Calculated properties

formula; symmetry; system; method; remark; result; lab value
rock-salt cesium hydride; -; -; HSEsol; -; mean atomic volume 31 A^3/atom; volume 32.40 Å³/atom (diffraction)
ZrSeS; P3m1; structure relaxed with r2SCAN+rVV10; r2SCAN0; -; calculated E_g^dir 2.93 eV; -
orthorhombic potassium cyanide; Pmmn; -; HSE06+D3, Reuss's bound, as under hydrostatic pressure; -; compression modulus 18 GPa; KCN (cubic, Fm-3m): bulk modulus 14.3 GPa (single crystal, 298 K, derived from single-crystal elastic constants)
antifluorite sodium selenide; -; -; revPBE; -; E_f -1.1 eV atom⁻¹; formation enthalpy -343 kJ/mol (cubic, 298 K)
thallium lead iodide; Cmcm; -; vdW-DF2; -; "unit-cell edge length a 4.813 Å; b-axis length 15.694 Å; lattice constant c 12.313 Å"; a = 4.625, b = 14.885, c = 11.857 Å (diffraction, on the paper's own axes)
sodium oxide; Fm-3m; -; LDA; -; unit-cell edge length a 5.405 Å; a = 5.56 Å (fcc, 298 K)
D022 TaPd3; I4/mmm; -; HSEsol; -; E_f -0.6 eV atom⁻¹; formation enthalpy -144.4 kJ/mol (direct synthesis calorimetry at 1473 K)
chalcopyrite cadmium tin arsenide; -; -; BEEF-vdW; -; "stiffness matrix element C33 61.2 GPa; stiffness matrix element C44 29.5 GPa; stiffness matrix element C66 28.5 GPa"; -
yttrium hexaboride; Pm-3m; -; rVV10; -; "v_L 8.64 km/s; shear-wave speed 4.59 km/s; θ_Debye 646 K"; Debye temperature 570 K (diffraction, x-ray)
pyrochlore silver antimonate; -; r²SCAN-relaxed geometry; DD-RSH-CAM with spin-orbit coupling; -; calculated electronic band gap 3.4 eV; optical gap 2.3 eV (at room temperature, by spectroscopic ellipsometry, on a polished pressed pellet)
Nb3Au; Pm-3n; -; BEEF-vdW; -; E_f 0.0 eV atom⁻¹; -
rhombohedral potassium iodate; R3m; -; B3LYP; -; optical permittivity ε_opt 2.91; -
B1 barium oxide; -; r²SCAN-relaxed geometry; r2SCAN with spin-orbit coupling; -; calculated E_g^dir 2.34 eV; smallest direct gap 3.98 eV (NaCl type, single crystal, 2 K, direct gap at X point)
hexagonal lanthanum oxysulfide; -; r²SCAN-relaxed geometry; TASK; -; calculated electronic band gap 4.4 eV; -
Tb3Fe5O12 garnet; -; -; revTPSS; -; mean atomic volume 12 A^3/atom; volume 12.02 Å³/atom (diffraction)
cesium yttrium mercury selenide CsYHgSe3; Cmcm; -; PBE0; -; "unit-cell edge length a 4.271 Å; b-axis length 16.251 Å; lattice constant c 11.118 Å"; a = 4.223, b = 15.839, c = 10.997 Å (153 K, diffraction, on the paper's own axes)
sinoite (disilicon dinitride oxide); -; -; r2SCANh; -; mean atomic volume 12 A^3/atom; volume 11.82 Å³/atom (diffraction)
manganese germanium diarsenide; I-42d; -; revTPSS; in its own antiferromagnetic order; magnetic moment 0.0 μ_B/atom; -
rutile lead dioxide; -; -; BEEF-vdW; -; "unit-cell edge length a 5.112 Å; lattice constant c 3.467 Å"; a = 4.958, c = 3.388 Å (rutile)
antifluorite lithium selenide; Fm-3m; -; r2SCAN0; -; mean atomic volume 18 A^3/atom; volume 18.05 Å³/atom (diffraction)
potassium zinc tin selenide K2ZnSn2Se6; P4/ncc; -; PBEsol; -; "unit-cell edge length a 8.158 Å; lattice constant c 19.465 Å"; a = 8.151, c = 19.57 Å (293 K, diffraction)
half-Heusler ErPdBi; -; -; PBE0; -; compression modulus 90 GPa; -
Na2ZnGe2S6; Cc; -; r2SCAN+rVV10; -; mean atomic volume 23 A^3/atom; volume 22.68 Å³/atom (293 K, diffraction)
B1 sodium fluoride; -; r²SCAN-relaxed geometry; r2SCANh; -; calculated electronic band gap 8.3 eV; band gap 11.6 eV (NaCl structure)
monoclinic copper germanium sulfide; -; -; PBE; -; "polycrystalline shear modulus G 33.6 GPa; Young's modulus (isotropic average) 87.3 GPa; isotropic Poisson's ratio 0.298; stiffness matrix element C11 130 GPa; stiffness matrix element C12 48.5 GPa; stiffness matrix element C13 40.7 GPa"; -
orthorhombic chromium monoboride; -; -; B3LYP; in its own antiferromagnetic order; magnetic moment 0.0 μ_B/atom; -
Na3VB6O13; P2_12_12_1; -; HSE06; it relaxed far from the starting structure; "unit-cell edge length a 7.704 Å; b-axis length 10.235 Å; lattice constant c 12.707 Å"; a = 7.736, b = 10.188, c = 12.57 Å (273 K, diffraction, on the paper's own axes)
ζ-Fe2N-type divanadium carbide; -; -; PBEsol; -; E_f -0.5 eV atom⁻¹; V2C (β, hexagonal, P63/mmc): formation enthalpy -147.4 kJ/mol (298 K)
antifluorite diberyllium boride; Fm-3m; -; vdW-DF3-opt2; -; unit-cell edge length a 4.557 Å; a = 4.661 Å (fluorite type)
zinc-blende beryllium selenide; F-43m; r²SCAN-relaxed geometry; G0W0 from r2SCAN, plus r2SCAN's shift by spin-orbit coupling; -; calculated electronic band gap 4.1 eV; band gap 4.3 eV (adamantine, 300 K)
senarmontite (antimony trioxide); -; -; MS2; -; unit-cell edge length a 11.200 Å; a = 11.16 Å (D6_1 (cubic), diffraction)
PbSiO3; P2/c; -; HSE06+D3; -; calculated E_g^dir 4.23 eV; -